Crystal, Space group, Method, Calculated smallest direct gap [eV], Calculated SOC-corrected band gap [eV], Calculated minimum direct band gap with spin-orbit coupling [eV], observed
PbCrO4, P21/c, HSE06 hybrid DFT, 2.94, 2.76, 2.85, "band gap = 2.3 eV (monazite, monoclinic P21/n, optical absorption)"